Q: What does PBE+D3(BJ) give for a free-standing 2D crystal of copper tin oxide (CuSnO2) [P4mm] (2L)?
A: The mean distance to the nearest neighbour is 2.023 Å, the height between the outermost atoms is 5.942 Å and the mean spacing of the layers is 4.386 Å.

Task: estimate the PBEsol result for a (111)-oriented slab of Au (approximately 9 Å thick, with Fe on the outermost Au sites).
Answer: net magnetic moment 0.76 μB/atom

Q: What does PBE give for gamma′-Ni3Ga?
A: The density of states within about 0.2 eV of the Fermi level is 0.867 states/eV per atom, the mean Fermi velocity is 2.471 10⁵ m/s, the spin polarisation near the Fermi level is -44.19 % and the largest spin moment on one atom is 0.260 μB.

Q: What does optB88-vdW give for Ga substituting for Cd in CdCr2S4 [I41/amd] (1 in 4) (remark: doubtful: the moment doesn't fit the electron count, so bands are partly filled on this k-mesh)?
A: The net spin moment of the cell is 23.16 μB and the largest spin moment on one atom is 3.008 μB.

Q: What does PBE give for the (010) surface of titanium tantalum niobium carbide (TiTaNbC3) [Imm2] (6.6 Å thick film)?
A: The work function is 3.48 eV.

Q: What does PBEsol give for InGaSbBi [R3m]?
A: The volume is 33.2 Å³/atom.

Task: estimate the PBE result for the (110) surface of Na2Te [Fm-3m] (7.8 Å film).
Answer: electron affinity 2.72 eV

Q: What does PBE give for the point defect Sb_{Si} (next to 2 As and 2 P) in Be2Si2As3P [Pm] (1 out of 8) (remark: doubtful: it includes the strain energy of another functional's geometry)?
A: The substitution energy is 1.28 eV.

Task: estimate the PET-OMAD-S (machine-learned potential) result for CaLaCu4Ge4 [C2/m] (remark: without LO-TO splitting).
Answer: highest zone-center phonon frequency 235 cm-1

Q: What does PBE give for the neutral point defect Cu_{i} in Li16Nb2N8O [R-3] (27-atom simulation cell)?
A: The calculated widest gap near the Fermi level is 2.197 eV and the calculated gap between filled and empty levels is 0.000 eV.

Q: What does PBE give for gupeiite (Fe3Si)?
A: The mean Fermi velocity is 2.846 10⁵ m/s and the largest spin moment on one atom is 2.586 μB.
In experiments on it, the ordered moment is 1.35 μB (DO3 ordered, for Fe, polarized neutron diffraction).

Q: What does PBE give for the (10-11) surface of nickel molybdenum silicide (Ni6MoSi6) [P6/mmm] (7.4 Å thick film)?
A: The work function is 4.91 eV.

Task: estimate the PBE result for cobalt nickel phosphide (CoNiP2) [Pmma].
Answer: density of states within about 0.4 eV of the Fermi level 0.574 states/eV per atom

Task: estimate the PBEsol result for the neutral point defect v_{B} in rhenium boride (Re7B3) [P6_3mc] (40-atom simulation cell).
Answer: mean outward shift of the defect site's first shell of neighbours -0.042 Å and largest shift of a host atom 0.063 Å

Task: estimate the PBEsol result for the (11-20) surface of Hf2TiCN2 [P3m1] (4.7 Å thick film).
Answer: density of states within about 0.2 eV of the Fermi level 0.480 states/eV per atom

Task: estimate the PBEsol result for the (001) surface of hafnium niobium nitride (Hf2NbN3) [Immm] (4.7 Å thick film).
Answer: density of states within about 0.2 eV of the Fermi level 0.696 states/eV per atom